DFT results

DFT (PBEsol) predicts that AlIn2Ga3Sb6 (P31m) has a D_calc of 5.403 g/cc, an average nearest-neighbor distance ⟨d_NN⟩ of 2.678 angstrom, a unit cell dimension a of 7.634 angstrom, a cell length c of 7.285 angstrom, an average distance between In and its 4 nearest neighbours of 2.794 angstrom and an average distance between Al and its 4 nearest neighbours of 2.650 angstrom. PBEsol+D3 predicts that ordered In0.5Ga0.5P(11-20) (P3m1) (4.0 Å thick layer) (remark: doubtful: it includes the strain energy of another functional's geometry) has a γ_surf of 0.71 J m-2. rSCAN gives Cd2GeSiO6 (R3) (remark: doubtful: it includes the strain energy of another functional's geometry) a formation enthalpy of -1.95 eV atom⁻¹. PBE+D3(BJ) predicts that a (001) film of SnBi (about 10 Å thick, with Zn for the outermost Sn) has a calculated bandgap energy of 0.00 eV. WC predicts that InGa2Al3As3P3 (P1) (remark: doubtful: it includes the strain energy of another functional's geometry) has a formation enthalpy of -0.39 eV atom⁻¹. DFT (r2SCAN) predicts that Va_Ga⁰ (site 1 of 3) in In3Ga3As5Sb (P3m1) (36-atom supercell) (remark: doubtful: the moment doesn't fit the electron count, so bands are partly filled on this k-mesh) has a net spin magnetisation per cell of 0.778 μB and a largest local magnetic moment (spin contribution) of 0.129 μB. DFT-LDA predicts that the (100) surface of Sc2AlN3 (C2/m) (9.2 Å film) has an ionization energy of 4.34 eV. PBE+D3(BJ) predicts that a two-dimensional (2D) nanosheet of Bi2InSbTe6 (Cm) (1L) has a cleavage energy E_cl of 0.46 J m-2. DFT (PBEsol) gives Sr2HfO4 (P42/ncm) a unit cell dimension a of 5.792 angstrom and a cell length c of 12.49 angstrom. HSE06@PBE predicts that a two-dimensional (2D) nanosheet of HfSSe (C2/m) (1L) has an ionization energy of 6.19 eV. rev-vdW-DF2 gives the (110) surface of HfPdBi (I4mm) (9.6 Å film) a γ_surf of 1.17 J m-2. DFT (PBEsol) predicts that a two-dimensional (2D) nanosheet of PbI2 has an electron affinity (EA) of 3.74 eV. revPBE gives Va_Ca⁰ (site 1 of 3) in rhombohedral alite (Ca3SiO5) (27-atom supercell) a net spin magnetisation per cell of 2 μB and a largest local magnetic moment (spin contribution) of 0.509 μB. DFT (r2SCAN) predicts that Zr substituting for Sc in Sc4Ir7Si6 (Im-3m) (1 in 8) has a unit cell dimension a of 8.029 angstrom, an average nearest-neighbor distance at the 12-coordinate dopant site of 2.872 angstrom and a ΔV/V (per-atom volumes) of 0.195 %. DFT (PBE) predicts that TaPbSeS (P31m) has a calculated bandgap energy of 0.00 eV. PET-MAD-S 1.6 (machine-learned potential) gives Mg6SeS5 (P31m) a polycrystalline transverse sound velocity of 2.907 km/s and a Debye temperature from elastic wave velocities of 340.5 K. revTPSS predicts that a two-dimensional (2D) nanosheet of ordered W0.5Mo0.5S2 (Pm) (1L) has an ionization energy of 5.84 eV. EAM (force field) gives CoPtPd4Ni2 (R3m) a volume of 13.6 Å³ per atom. DFT (PBE) predicts that a neutral O vacancy (next to 1 W) in WMoO6 (P4mm) (32-atom cell, from the pure elements) has a formation energy E_f of 3.13 eV. MACE-MPA-0 (machine-learned potential) gives PdPt5Ga2 (I4/mmm) a formation enthalpy of -0.45 eV atom⁻¹. revPBE predicts that the (11-20) surface of WC-type NbN (P-6m2) (10.3 Å film) has a WF of 3.51 eV. Experiment gives NbN (phase not stated) a work function of 3.92 eV. DFT (PBEsol) predicts that SrAlSi(11-20) (P-6m2) (10.6 Å thick layer) has a WF of 3.75 eV. DFT (r2SCAN) gives Ge(111) (d_slab = 13.1 Å, hydrogen termination) a calculated direct band gap of 0.657 eV. DFT (r2SCAN) predicts that HfWO4(010) (Cmmm) (14.0 Å thick layer) (remark: doubtful: it includes the strain energy of another functional's geometry) has a γ_surf of 0.96 J m-2. PBE+D3(BJ) predicts that alpha-cristobalite SiO2(001) (5.3 Å thick layer) has an electron affinity (EA) of 4.15 eV. As measured, SiO2 (phase not stated) has an electron affinity of 0.9 eV. hybrid DFT (HSE06) gives Va_N⁰ (site 3 of 8) in GeSi2N4 (Pm) (28-atom supercell) (remark: doubtful) a net spin magnetisation per cell of 0.000 μB and a largest local magnetic moment (spin contribution) of 0.000 μB. EAM (force field) gives W(111) (22.8 Å thick layer) a γ_surf of 3.33 J m-2. As measured, W (bcc, Im-3m) has a mean surface energy of 2.8 J/m². WC predicts that a neutral Ti vacancy in Sc2AgTiN4 (P-6m2) (32-atom cell) has an electronic density of states near the Fermi level (within about 0.4 eV) of 0.310 states/eV per atom. PET-MAD-S 1.6 (machine-learned potential) predicts that Cd3Se2Te (P63mc) has a volume of 30.9 Å³ per atom. DFT (r2SCAN) gives W_Ti in HfTi2C3 (P-3m1) (dopant: W, 25%) a unit cell dimension a of 3.140 angstrom, a cell length c of 7.691 angstrom, an average nearest-neighbor distance at the 6-coordinate dopant site of 2.192 angstrom and a ΔV/V (per-atom volumes) of -0.084 %. DFT (PBE) gives rutile RuO2 (remark: doubtful: it includes the strain energy of another functional's geometry) a formation enthalpy of -1.00 eV atom⁻¹. Experimentally, RuO2 (P42/mnm) has a formation enthalpy of -305.1 kJ/mol (298 K, Kubaschewski thermochemical tables). r²SCAN+SOC gives Ga2Al2N3As(010) (Cm) (8.4 Å thick layer) (remark: doubtful: it includes the strain energy of another functional's geometry) a γ_surf of 0.58 J m-2.